formula, symmetry, case, theory, remark, result, observed
BaNaP6, Cm, "Hf substituting for Na, 1 in 4", GGA-PBE, -, density of states within about 0.4 eV of the Fermi level 0.170 states/eV per atom, -
zinc-blende CdTe, F-43m, "(110) surface, 6.8 Å film", LDA, -, ionization energy 5.4 eV, ionisation energy = 5.8 eV ((110) face)
ferrite (Fe), -, -, GGA-PBEsol, -, volume 11 Å³/atom, "volume = 11.78 Å³/atom (298 K, diffraction)"
TiZrO4(100) surface, Pmn21, slab thickness = 3.9 Å, GGA-PBEsol, -, mean distance to the nearest neighbour 1.836 Å; distance between the film's outermost nuclei 2.454 Å; shortest distance between two atoms 1.807 Å, -
PbFCl-type SrFCl(100) surface, -, slab thickness = 10.4 Å, GGA-PBE, -, electron affinity 1.4 eV, -
TaSiAs, P4/nmm, "(100) surface, 3.5 Å film", GGA-PBE, -, density of states within about 0.2 eV of the Fermi level 0.488 states/eV per atom, -
Al2ScInO6(001) surface, P21/c, slab thickness = 10.3 Å, PBEsol0, -, electron affinity 4.5 eV, -
CuAl(001) surface, Pmmn, slab thickness = 15.5 Å, r²SCAN, -, density of states within about 0.2 eV of the Fermi level 0.331 states/eV per atom, -
3R-WS2, -, "two-dimensional (2D) nanosheet, 1 ML", r²SCAN, -, ionization energy 5.9 eV, "WS2 (R3m): ionisation energy = 5.74 eV (film, 1 layer)"
RbF(001) surface, Fm-3m, slab thickness = 13.7 Å, PBE+D3(BJ), -, electron affinity 0.8 eV, -
MgZn2S2Se, I-4m2, "(100) surface, 4.0 Å film", PET-OMat-S (machine-learned potential), -, surface energy 0.3 J/m2, -
Hg2Cd3S4Se, Cm, "neutral S_i, 30-site supercell, all Δμ = 0 relative to the elemental phases", r²SCAN+D4, doubtful: it includes the strain energy of another functional's geometry, formation energy 1.0 eV, -
PtTiSi(010) surface, Pnma, slab thickness = 3.8 Å, HSE, -, ionization energy 4.6 eV, -
GaInS2, -, two-dimensional (2D) nanosheet, HSE, -, electron affinity 4.1 eV, -
SnSi4C5, R3m, "neutral C_Si (site 4 of 4), supercell size: 30 atoms", PBE0, "doubtful: the step to a band edge, which was taken from another method's bands, may not hold here", calculated widest gap near the Fermi level 1.819 eV; calculated gap between filled and empty levels 1.819 eV, -
TiCu, P-6m2, "(11-20) surface, 8.1 Å film", GGA-PBE, -, density of states within about 0.2 eV of the Fermi level 1.217 states/eV per atom, -
PtPdTe4, P21/c, "(010) surface, 9.9 Å film", GGA-PBE, -, calculated band gap 0.0 eV, -
CuAl2-type RhZr2, -, -, MACE-MPA-0 (machine-learned potential), -, volume 20 Å³/atom, -
CrSb, -, "slab cut parallel to the (10-10) plane, with a thickness of about 10 Å", GGA-PBE, -, density of states within about 0.2 eV of the Fermi level 0.458 states/eV per atom; spin polarisation near the Fermi level 46.30 %; largest spin moment on one atom 3.126 μB, -
rock-salt MgSe, Fm-3m, "(001) surface, 13.6 Å film", GGA-PBE, -, ionization energy 5.4 eV, -
Pb3SSe2(001) surface, Immm, slab thickness = 19.6 Å, GGA-PBE, -, calculated smallest direct gap 0.324 eV, -
rocksalt CdS(110) surface, Fm-3m, slab thickness = 9.5 Å, r²SCAN, -, work function 5.0 eV, "CdS (wurtzite, P63mc): work function = 4.4 eV (n-type)"
HfCdO3, Cm, -, GGA-PBEsol, -, calculated widest gap near the Fermi level 1.971 eV; calculated gap between filled and empty levels 1.971 eV, -
Hf2PS2Cl, Pm, -, r²SCAN, doubtful, mean electron effective mass 0.53 m_e, -